Computed values

Q: What does PBE0 give for sidorenkite (Na3MnCPO7) (uniaxially strained by +2% along [001])?
A: The maximum atom-resolved spin moment is 4.596 μ_B.

Q: What does PBE+U give for LiFeCO4 in Pnma?
A: The maximum atom-resolved spin moment is 4.290 μ_B.

In experiments on unstrained MnPS3 (C2/m), the ordered moment is 4.43 μB (for Mn, by neutron diffraction).
Task: estimate the rev-vdW-DF2 result for manganese phosphorus trisulfide in C2/m (uniaxially strained by -4.5% along [100]).
Answer: maximum atom-resolved spin moment 4.114 μ_B, strain energy 12.24 meV atom⁻¹ and uniaxial stress (tension positive) -4.330 GPa

As measured, unstrained MnTiO3 (R3c) has an ordered moment of 3.9 μB (for Mn, 2 K, neutron diffraction).
Q: What does mBJ give for LiNbO3-type manganese titanate (+1.5% (0001) biaxial strain)?
A: The maximum atom-resolved spin moment is 4.465 μ_B.

In the lab, MnSO4 (Cmcm) shows an ordered moment of 4.8 μB (for Mn, at 4.2 K, by neutron diffraction, on a polycrystal).
Q: What does PBE+U give for alpha-manganese(II) sulfate?
A: The maximum atom-resolved spin moment is 4.563 μ_B.

Q: What does DFT (r2SCAN) give for BaCoO2 in P3121?
A: The maximum atom-resolved spin moment is 2.440 μ_B.

Q: What does PBE+U give for EuNi2PbSn3 in Pnma?
A: The maximum atom-resolved spin moment is 6.730 μ_B.

Task: estimate the DFT (r2SCAN) result for inverse Heusler Ti2CoSi (under biaxial strain of +2% in the (001) plane, other dimensions fixed).
Answer: maximum atom-resolved spin moment 1.435 μ_B

Q: What does DFT-PBEsol give for Cu2CoSnS4 in Fmm2 (+2% uniaxial strain along [010])?
A: The maximum atom-resolved spin moment is 1.819 μ_B, the strain energy is 1.850 meV atom⁻¹ and the uniaxial stress (tension positive) is 1.693 GPa.

Q: What does PBE+U give for GdFe6Ag2Sn4 in P6/mmm?
A: The maximum atom-resolved spin moment is 7.040 μ_B.

Task: estimate the hybrid DFT (HSE06) result for Mn3SSe2 in C2/m.
Answer: maximum atom-resolved spin moment 4.400 μ_B

Task: estimate the DFT-PBE result for Ca5NiCu4 in P21/m.
Answer: maximum atom-resolved spin moment 0.010 μ_B

Q: What does PBE+U give for GdNi12B6 in R-3m?
A: The maximum atom-resolved spin moment is 6.890 μ_B.

As measured, V2O3 (R-3c) has an ordered moment of 1.2 μB (for V).
Task: estimate the DFT (LDA) result for corundum-type vanadium(III) oxide.
Answer: maximum atom-resolved spin moment 0.990 μ_B

Task: estimate the DFT (r2SCAN) result for Pb2NiZn7O10 in P3m1.
Answer: maximum atom-resolved spin moment 1.630 μ_B

Task: estimate the DFT-PBE result for MoNi15Al4 in P4/mmm.
Answer: maximum atom-resolved spin moment 0.260 μ_B

Q: What does DFT (r2SCAN) give for Ba2NiTl2O6 in Aea2?
A: The maximum atom-resolved spin moment is 1.490 μ_B.

Q: What does DFT-PBE give for Ti2RuAlO6 in C2/m (at p = 12 GPa) (remark: doubtful)?
A: The maximum atom-resolved spin moment is 0.926 μ_B.

Task: estimate the rev-vdW-DF2 result for VFeS2F2 in Pmm2 (at 8 GPa).
Answer: maximum atom-resolved spin moment 0.066 μ_B

Q: What does DFT (r2SCAN) give for AgSnFe2F9 in C2/c?
A: The maximum atom-resolved spin moment is 4.250 μ_B.

Q: What does DFT-PBE give for Sr2CoWS6 in Fm-3m?
A: The maximum atom-resolved spin moment is 1.191 μ_B.

Q: What does DFT (r2SCAN) give for ordered Sr0.5Ca0.5V2O4 in Imm2?
A: The maximum atom-resolved spin moment is 1.850 μ_B.

Q: What does PBE+U give for LiFeSb2O7 in C2?
A: The maximum atom-resolved spin moment is 4.300 μ_B.

Task: estimate the PBE+U result for Mn2Te3O9 in P63/m.
Answer: maximum atom-resolved spin moment 4.080 μ_B

Q: What does mBJ give for SrFe2HfO6 in R3 (+3% (0001) biaxial strain)?
A: The maximum atom-resolved spin moment is 4.037 μ_B.

Q: What does DFT (r2SCAN) give for Cs2KNi2F9 in P63/mmc?
A: The maximum atom-resolved spin moment is 2.170 μ_B.

Q: What does PBE+U give for Sr6Y2Fe4O15 in C2?
A: The maximum atom-resolved spin moment is 4.180 μ_B.

Task: estimate the DFT (r2SCAN) result for Cs2KFe2O4 in Cc.
Answer: maximum atom-resolved spin moment 3.940 μ_B

Q: What does RPBE give for Li4TaCo3O8 in R-3m (uniaxially strained by -3% along [0001])?
A: The maximum atom-resolved spin moment is 2.679 μ_B.

Q: What does MS2 give for a sheet of chromium sulfide bromide (uniaxial strain of +2.4% in the sheet plane, transverse to the shortest primitive vector)?
A: The maximum atom-resolved spin moment is 2.761 μ_B.

Task: estimate the DFT (r2SCAN) result for AgMnTi2F11 in C2/m.
Answer: maximum atom-resolved spin moment 4.620 μ_B

Task: estimate the PBE+U result for Eu4HfAl15 in R-3m.
Answer: maximum atom-resolved spin moment 6.670 μ_B